Simulation summary

compound, space group, system, expt., functional, remark, result
Ta2Si4C5, "R-3m, rhombohedral", -, -, rev-vdW-DF2, -, DOS near EF (about ±0.4 eV) 0.181 states/eV per atom
TiTa2Nb3N6, "P3m1, trigonal", "+1.6% biaxial strain in the (0001) plane, other dimensions held", -, DFT-PBEsol, -, DOS near EF (about ±0.4 eV) 0.317 states/eV per atom; E_strained − E_unstrained 12.95 meV/atom; mean biaxial stress (tension positive) 12.13 GPa
Li7Pb2, "Cmmm, orthorhombic", "+1.5% uniaxial strain along [100], other dimensions held", -, DFT-PBE, -, DOS near EF (about ±0.4 eV) 0.215 states/eV per atom
Ba10InAl10Bi, "Pmm2, orthorhombic", +0.8% biaxial strain in the (001) plane, -, DFT-PBEsol, -, DOS near EF (about ±0.4 eV) 0.534 states/eV per atom; E_strained − E_unstrained 0.926 meV/atom; mean biaxial stress (tension positive) 0.569 GPa
V5B2Si, "I4/mcm, tetragonal", "+2.4% uniaxial strain along [100], other dimensions held", -, optB88-vdW, -, DOS near EF (about ±0.4 eV) 0.519 states/eV per atom
LaMn2Ge2, "I4/mmm, tetragonal", spins alternating (100) planes, "LaMn2Ge2 (ThCr2Si2-type tetragonal, I4/mmm): ordered moment = 3.13 μB (for Mn, 28 K, powder neutron diffraction)", DFT-PBEsol, -, DOS near EF (about ±0.4 eV) 0.727 states/eV per atom; highest spin magnetic moment among all atomic sites 2.725 Bohr magnetons; ΔE vs. FM start -3.99 meV per Mn atom
ordered W0.5Mo0.5B2, "P-3m1, trigonal", P-3m1 order with 14% unlike pairs, -, SCAN, -, DOS near EF (about ±0.4 eV) 0.268 states/eV per atom
KCo2In9, "P6/mmm, hexagonal", at 0.5 GPa, -, DFT-r2SCAN, -, DOS near EF (about ±0.4 eV) 0.284 states/eV per atom
Hf3NbO8, "P-4m2, tetragonal", at 6 GPa, -, DFT (LDA), doubtful, DOS near EF (about ±0.4 eV) 0.260 states/eV per atom
tungsten triselenide (WSe3), "P6/mmm, hexagonal", -, -, DFT-PBE, -, DOS near EF (about ±0.4 eV) 0.751 states/eV per atom
FePt3Pd2, Pmmm, -, -, DFT-PBEsol, "doubtful: the average over energy may be far from the value at the Fermi level itself, and can even change the other way", DOS near EF (about ±0.4 eV) 1.195 states/eV per atom; near-EF spin polarization -11.94 %
gray antimony (Sb), -, -, -, DFT-r2SCAN, doubtful, DOS near EF (about ±0.4 eV) 0.128 states/eV per atom; energy per atom referenced to the Pm-3m structure -84.23 meV/atom
In5Bi3, "I4/mcm, tetragonal", -, -, optB88-vdW, -, DOS near EF (about ±0.4 eV) 0.473 states/eV per atom
Li2CrO3, "Cc, monoclinic", -, -, DFT-PBEsol, -, DOS near EF (about ±0.4 eV) 0.373 states/eV per atom; near-EF spin polarization 99.71 %; highest spin magnetic moment among all atomic sites 1.986 Bohr magnetons
WTi3O8, "Cmmm, orthorhombic", -, -, DFT-PBE, doubtful, DOS near EF (about ±0.4 eV) 0.504 states/eV per atom; near-EF spin polarization 13.46 %
ordered Ti5Ge2.5Si0.5, "Amm2, orthorhombic", +3% biaxial strain in the (100) plane, -, DFT-PBEsol, -, DOS near EF (about ±0.4 eV) 0.734 states/eV per atom; E_strained − E_unstrained 29.93 meV/atom; mean biaxial stress (tension positive) 9.857 GPa
HfNbSi2O8, "I-4m2, tetragonal", -, -, DFT-PBE, doubtful, DOS near EF (about ±0.4 eV) 0.234 states/eV per atom
HfZr2WF12, "R-3m, rhombohedral", +1.5% uniaxial strain along [1-100], -, DFT (LDA), -, DOS near EF (about ±0.4 eV) 0.511 states/eV per atom; E_strained − E_unstrained 0.455 meV/atom; applied uniaxial stress (σ > 0 for tension) 0.625 GPa
W2MoReS8, "P-6m2, hexagonal", at 1.5 GPa, -, rev-vdW-DF2, -, DOS near EF (about ±0.4 eV) 0.292 states/eV per atom
PbSi11, "P3m1, trigonal", -, -, DFT-r2SCAN, doubtful, DOS near EF (about ±0.4 eV) 0.094 states/eV per atom
Ta5NbC6, "C2/m, monoclinic", +0.8% uniaxial strain along [100], -, DFT-r2SCAN, -, DOS near EF (about ±0.4 eV) 0.306 states/eV per atom; E_strained − E_unstrained 1.111 meV/atom; applied uniaxial stress (σ > 0 for tension) 3.891 GPa
Fe2CoNi, "P4/mmm, tetragonal", -, -, SCAN, -, DOS near EF (about ±0.4 eV) 0.801 states/eV per atom; near-EF spin polarization -66.46 %; highest spin magnetic moment among all atomic sites 2.987 Bohr magnetons
HfNbP2, "P-3m1, trigonal", P-3m1 order with 25% unlike pairs, -, DFT-r2SCAN, -, DOS near EF (about ±0.4 eV) 0.440 states/eV per atom
MoTiS4, "P-3m1, trigonal", +1.5% biaxial strain in the (0001) plane, -, GFN1-xTB (tight binding), doubtful: it relaxed to a cell whose proportions differ from the given one's by over 8%, DOS near EF (about ±0.4 eV) 0.459 states/eV per atom; E_strained − E_unstrained 4.519 meV/atom; mean biaxial stress (tension positive) 2.536 GPa
TaAsBr, "P-3m1, trigonal", on the lattice of TaPBr, -, PBE+D3(BJ), -, DOS near EF (about ±0.4 eV) 0.446 states/eV per atom
V7Fe6, R-3m, -, -, DFT-PBE, -, DOS near EF (about ±0.4 eV) 1.214 states/eV per atom; near-EF spin polarization -6.59 %; highest spin magnetic moment among all atomic sites 1.071 Bohr magnetons
HfMo2N3, "P6_3/mmc, hexagonal", +2% biaxial strain in the (11-20) plane, -, r²SCAN+rVV10, -, DOS near EF (about ±0.4 eV) 0.340 states/eV per atom
Co3NiSi8, "C2/m, monoclinic", +2% uniaxial strain along [100], -, DFT-PBE, -, DOS near EF (about ±0.4 eV) 0.282 states/eV per atom; E_strained − E_unstrained 3.683 meV/atom; applied uniaxial stress (σ > 0 for tension) 4.624 GPa
skutterudite LaOs4Sb12, -, at 8 GPa, -, LDA (VWN), doubtful, DOS near EF (about ±0.4 eV) 0.308 states/eV per atom
ordered Ta0.5Nb0.5C, "Cm, monoclinic", +1% uniaxial strain along [001], -, DFT-PBE, -, DOS near EF (about ±0.4 eV) 0.334 states/eV per atom
ordered PdSe1.5S0.5, "P2_1, monoclinic", -, -, rev-vdW-DF2, doubtful, DOS near EF (about ±0.4 eV) 0.221 states/eV per atom
Cs2HgGeBr6, P4/mmm, -2% biaxial strain in the (001) plane, -, DFT-PBEsol, -, DOS near EF (about ±0.4 eV) 0.077 states/eV per atom; E_strained − E_unstrained 5.240 meV/atom; mean biaxial stress (tension positive) -1.315 GPa